Calculated properties

Calculations on Sn3Ge12Si (R3m) (ε_biax = +0.8% in the (0001) plane) with SevenNet-l3i5 (machine-learned potential) yield an atomic volume of 25.7 A^3/atom.
With r2SCAN meta-GGA, we obtain for Ga5FeLa (P4/mmm) (remark: not the ground state; doubtful) an atomic volume of 18.6 A^3/atom.
Calculations on IrNdSb (I4_1md) (pressure: 3 GPa) with DFT (PBEsol) yield an atomic volume of 22.8 A^3/atom.
Calculations on IrGa (Pnma) with SevenNet-l3i5 (machine-learned potential) yield an atomic volume of 15.4 A^3/atom. As measured, IrGa (Pm-3m) has a volume of 13.55 Å³/atom (diffraction).
Calculations on CdAlZr4C2 (P-6m2) with DFT (PBEsol) yield an atomic volume of 17.4 A^3/atom.
Calculations on Sn3Cu7Au2 (P3m1) with SevenNet-0 (machine-learned potential) yield an atomic volume of 16.6 A^3/atom.
With DFT (PBEsol), we obtain for Y6Si2PTe3 (C2/m) (ε_biax = +2% in the (001) plane) an atomic volume of 26.4 A^3/atom.
Calculations on Cu2ZnCdGa2S6 (P1) (-2.4% biaxial strain in the (001) plane) with DFT (PBEsol) yield an atomic volume of 18.8 A^3/atom.